Calculated properties

1. Fe$_{3}$NaGe$_{2}$O$_{8}$ (Pmna): r²SCAN+U magnetic moment 0.00 μB/atom
2. TiO (P-62m): r²SCAN+U volume 10.5 Å³/atom [experiment: TiO (Fm-3m): volume 9.89 Å³/atom (diffraction)]
3. MnKBr$_{4}$ (P$\bar{1}$): r²SCAN volume 31.4 Å³/atom
4. LiSi$_{2}$B (P4$_{2}$/mnm): r²SCAN formation energy -0.04 eV/atom
5. Mn$_{2}$YGe$_{2}$ (I4/mmm): PBEsol formation energy -0.50 eV/atom
6. CuMnSeI (Cc): r²SCAN magnetic moment 0.00 μB/atom
7. MnCoNi2 (P4/mmm): r²SCAN magnetic moment 1.72 μB/atom
8. Be$_{2}$MgH$_{6}$ (F222): r²SCAN density 0.74 g/cm³, energy above competing phases 52 meV/atom, cohesive energy 2.69 eV/atom
9. WK$_{2}$F$_{7}$ (P1), element: K: r²SCAN+U mean binding energy of K in the voids 3.18 eV per atom, mean voltage on filling with K 3.18 V, swelling on filling with K 0.9 %, K atoms taken up per formula unit 1, energy above rivals once filled with K -44 meV per atom
10. Hf2Zr2Al3 (P6/mmm): PBE volume 19.6 Å³/atom
11. MgCu2-type Fe$_{2}$Sc: PBE volume 14.0 Å³/atom [experiment: volume 14.53 Å³/atom (diffraction)]
12. Mg$_{5}$SrP$_{4}$ (P$\bar{3}$m1): LAK density 2.60 g/cm³, energy above competing phases 43 meV/atom
13. InPd$_{2}$Ca (Fm$\bar{3}$m): PBE density 7.79 g/cm³, energy above competing phases 9 meV/atom, cohesive energy 3.56 eV/atom, states at Fermi level 0.50 per eV per atom
14. Mn6Ge11O28 (P-1): r²SCAN+U+rVV10 (remark: the magnetic order is undecided) largest atomic moment 4.19 μB, magnetisation 0.24 T, lead of parallel spins over the best other order -1 meV per magnetic atom
15. Cs2AgAuC4 (I4/mmm): HSE06 magnetic moment 0.00 μB/atom
16. NiCuO$_{2}$ (P3$_{1}$21): a learned potential, harmonic, on a structure that the potential relaxed and DFT didn't lowest optical phonon at Γ (negative if imaginary) by a learned potential 60 cm⁻¹, highest phonon at Γ without the LO shift by a learned potential 578 cm⁻¹, lowest phonon among the waves that double the cell (negative if imaginary) by a learned potential 28 cm⁻¹, most imaginary phonon (negative, or 0 if there is none) by a learned potential 0 cm⁻¹, top of the phonon spectrum by a learned potential 578 cm⁻¹, mean phonon frequency by a learned potential 323 cm⁻¹